Simulation summary

crystal	space group	case	observed	method	remark	result
AgLiNa6S4	C2/m	-	-	PBE	-	mean electron mass 0.35 electron masses
Zn2BaF6	P-3m1	-	-	HSE06@PBE	-	calculated smallest direct gap 6.495 eV
monoclinic KO3Cl	-	[100]–[010] shear strain: +1.5%	-	PBEsol	-	mean distance to the nearest neighbour 1.754 Å; shortest distance from K to its first shell of neighbours 2.774 Å; longest distance from K to its first shell of neighbours 3.168 Å
FeMnNb2	P4/mmm	-	-	PET-OMat-S (machine-learned potential)	-	shear modulus (Hill average) 68.52 GPa; Young's modulus (Hill average) 183.2 GPa; elastic constant C11 302.4 GPa; elastic constant C12 132.4 GPa; elastic constant C13 132.0 GPa; elastic constant C33 288.3 GPa
GeSi3O8	C2	-1% biaxial strain in the (001) plane	-	PBE	-	energy relative to the unstrained cell 0.883 meV/atom; mean in-plane stress, positive in tension -0.556 GPa
ScGaBN3	P3m1	-	-	SevenNet-l3i5 (machine-learned potential)	-	energy of formation -0.65 eV per atom
rock-salt lutetium monoselenide	-	-	-	r²SCAN+D4	-	energy of formation -1.84 eV per atom
Nb3V3Sn2	R32	-0.8% biaxial strain in the (0001) plane	-	MACE-MPA-0 (machine-learned potential)	-	energy relative to the unstrained cell 1.534 meV/atom; mean in-plane stress, positive in tension -1.820 GPa
VAsCl	Amm2	-	-	PBE+D3(BJ)	-	lattice constant a 13.23 Å; lattice constant b 3.099 Å; lattice constant c 5.149 Å; density 5.075 g/cm³; mean distance to the nearest neighbour 2.473 Å; shortest distance from Cl to its first shell of neighbours 2.374 Å
cadmium dichloride (CdCl2)	R-3m	uniaxially strained by -1% along [11-20]	unstrained CdCl2 (CdCl2 type, R-3m): a = 3.85, c = 17.46 Å; unstrained CdCl2 (hexagonal, R-3m): density 4.047 g/cm³ (298 K)	PBE+D3(BJ)	-	lattice constant c 17.52 Å; density 4.071 g/cm³; mean distance to the nearest neighbour 2.648 Å; shortest distance from Cl to its first shell of neighbours 2.648 Å; longest distance from Cl to its first shell of neighbours 2.662 Å; mean transverse strain 0.338 %
osbornite (titanium(III) nitride)	-	-	shear modulus 192 GPa (cubic), Young's modulus 350 GPa, C11 631 GPa (cubic), C12 165 GPa (cubic)	PBE	-	density of states within about 0.2 eV of the Fermi level 0.423 states/eV per atom; mean Fermi velocity 7.068 10⁵ m/s; shear modulus (Hill average) 183.1 GPa; Young's modulus (Hill average) 451.1 GPa; elastic constant C11 581.1 GPa; elastic constant C12 130.4 GPa
Mo2W5N7	P-6m2	-	-	PET-OMat-S (machine-learned potential)	-	shear modulus (Hill average) 133.3 GPa; Young's modulus (Hill average) 355.4 GPa; elastic constant C11 588.7 GPa; elastic constant C12 211.5 GPa; elastic constant C13 257.7 GPa; elastic constant C33 560.3 GPa
Ba2SnTiO6	P4mm	-	-	PBE+U	-	volume 14.1 Å³ per atom
PbSrAsI	Pmm2	-	-	PBE+D3(BJ)	-	lattice constant a 4.343 Å; lattice constant b 5.021 Å; lattice constant c 8.311 Å; density 4.550 g/cm³; mean distance to the nearest neighbour 2.942 Å
Sn2V	Fddd	-	volume 20.24 Å³/atom (diffraction)	r²SCAN	-	volume 20.1 Å³ per atom
Ni3PdRu4Si4	Pm	uniaxially strained by +0.5% along [010]	-	PET-OMat-S (machine-learned potential)	-	energy relative to the unstrained cell 0.205 meV/atom; uniaxial stress, positive in tension 1.059 GPa
TiVO4	P-421m	-3% uniaxial strain along [001]	-	r²SCAN	-	net moment 0.17 μB per atom
rock-salt silver monobromide	-	-	volume 24.07 Å³/atom (diffraction)	GFN1-xTB (tight binding)	-	volume 25.1 Å³ per atom
Zr3C2	P6_3/mmc	at 4 gigapascals	-	PBE	-	density of states within about 0.2 eV of the Fermi level 0.216 states/eV per atom
Al4PAs3	Pmm2	under biaxial strain of -1.6% in the (001) plane	-	PBEsol+D3(BJ)	-	volume 21.4 Å³ per atom
Sc2PBr	P4/mmm	at 8 gigapascals	-	rSCAN	-	volume 17.3 Å³ per atom
ZnCdMg2S4	P3m1	using the Mg2CdZnSe4 cell parameters	-	PBEsol	-	elastic constant C13 13.76 GPa; elastic constant C33 68.98 GPa; elastic constant C44 19.45 GPa; Poisson's ratio (Hill average) 0.226; longitudinal speed of sound in a polycrystal 4.574 km/s; transverse speed of sound in a polycrystal 2.722 km/s
zirconium(IV) bromide (ZrBr4)	P2/c	under biaxial strain of -1.5% in the (001) plane	-	GLLB-SC	doubtful	hole mass (harmonic mean over directions) 1.275 m_e
K10N3I	P-6m2	uniaxially strained by +2.4% along [0001]	-	revPBE	-	volume 40.3 Å³ per atom